trigonal Te (space group P3221) | DFT-PBEsol | elastic stiffness constant C44: 45.77 GPa | isotropic Poisson ratio (VRH): 0.235 | longitudinal wave velocity of the polycrystalline aggregate: 3.206 km/s | transverse acoustic velocity vT in polycrystalline form: 1.887 km/s | elastic Debye temperature θD: 196.0 K [experiment: C44 = 32.7 GPa (trigonal, single crystal, 298 K), Poisson's ratio = 0.33 (hexagonal), longitudinal speed of sound = 2610 m/s, transverse speed of sound = 1.41 km/s (polycrystal, 98% dense, ultrasonic pulse-echo), Debye temperature = 153 K (low temperature limit)]
SrMg (space group Pm-3m) | DFT-PBE | mean atomic volume: 36.7 A^3/atom
Fe₂SnGe (space group P-6m2) | DFT-PBEsol | D(E) averaged from about 0.4 eV below to about 0.4 eV above EF: 0.829 states/eV per atom | spin polarisation near the Fermi level: -41.09 % | largest local spin magnetic moment μ_spin: 1.582 μB
Pb₃Zr₂Se₇ (space group I4/mmm) | DFT-PBEsol | density: 6.812 g/cm3 | average distance from each atom to its closest neighbor: 2.710 Å | a-axis lattice constant: 5.184 Å | c-axis lattice parameter: 24.61 Å | mean first-shell distance ⟨R⟩ for the Se site: 2.611 Å
Pd | DFT-PBE | mean atomic volume: 15.5 A^3/atom [experiment: volume = 14.75 Å³/atom (diffraction)]
BaSrHfZrO6 (space group Pmmm) | DFT-PBE | calculated smallest direct gap: 3.447 eV
Cs₂HgTe (space group Fm-3m) | PET-OMAD-S+D3(BJ) (machine-learned potential) | E_form: -0.77 eV/atom
Hf2ZrGeO8 (space group P2/m) | DFT-r2SCAN | hole effective mass (harmonic mean over directions): 1.897 mₑ
TiTaW₂Mo₄ (space group P4/mmm), biaxial ε∥ = +2.25%, (001) plane | EAM (force field) | mean atomic volume: 16.6 A^3/atom
NbSe₂, isolated sheet, -2.4% in-plane uniaxial strain perpendicular to the shortest lattice vector | DFT-PBEsol | average distance from each atom to its closest neighbor: 2.568 Å | thickness between the outermost atoms: 3.358 Å | distance from niobium to the closest atom in its first coordination shell: 2.568 Å | distance from Nb to its farthest first-shell neighbor: 2.587 Å | in-plane lateral strain: 0.977 %
Co₂Ni₂AlSi₇ (space group Fmm2) | DFT-r2SCAN | mean atomic volume: 12.9 A^3/atom
WMo (space group Pmmm) | EAM (force field) | mean atomic volume: 15.9 A^3/atom